Simulation summary

## Cd7HgS4Se4 (P1)
DFT-HSE06 results
computed maximum bandgap in the neighbourhood of the Fermi energy: 1.548 eV
computed highest occupied to lowest unoccupied eigenvalue gap: 1.548 eV

## CsRb3Sn2Zn2 (#6)
vdW-DF2 results
computed maximum bandgap in the neighbourhood of the Fermi energy: 0.427 eV
computed highest occupied to lowest unoccupied eigenvalue gap: 0.427 eV

## GeLi2S4Sn (#8), Bi substitutional on Sn (Bi_{Sn}), 1/4 substitution
WC results
computed maximum bandgap in the neighbourhood of the Fermi energy: 0.942 eV
computed highest occupied to lowest unoccupied eigenvalue gap: 0.000 eV

## In4Al4P3As5 (Cm), neutral As-on-Al antisite (next to 2 As and 2 P), 32-atom cell
r²SCAN+D3(BJ) results
computed maximum bandgap in the neighbourhood of the Fermi energy: 0.564 eV
computed highest occupied to lowest unoccupied eigenvalue gap: 0.564 eV

## Br2Cl4Rb2Zr (#87), Hf substitutional on Zr (Hf_{Zr}), 1/4 substitution
DFT-HSE06 results
computed maximum bandgap in the neighbourhood of the Fermi energy: 4.507 eV
computed highest occupied to lowest unoccupied eigenvalue gap: 4.507 eV
measured: undoped Br2Cl4Rb2Zr (alloy, Fm-3m): optical gap = 3.78 eV (optical band gap)

## Cd2S3Zn (#8), neutral Zn vacancy (V_{Zn}) (site 2 of 2), 36-atom simulation cell
DD-RSH-CAM results
computed maximum bandgap in the neighbourhood of the Fermi energy: 2.108 eV
total spin moment per cell: 2 Bohr magnetons
largest local magnetic moment (spin contribution): 0.306 Bohr magnetons

## AlGa5P2Sb4 (#1), neutral Ga vacancy (V_{Ga}) (site 3 of 3), 24-atom simulation cell
DFT-HSE06 results
computed maximum bandgap in the neighbourhood of the Fermi energy: 0.693 eV
computed highest occupied to lowest unoccupied eigenvalue gap: 0.000 eV

## AlBa2PSi (#2), neutral P vacancy (V_{P}), 30-atom simulation cell
DFT-HSE06 results
computed maximum bandgap in the neighbourhood of the Fermi energy: 0.443 eV
computed highest occupied to lowest unoccupied eigenvalue gap: 0.000 eV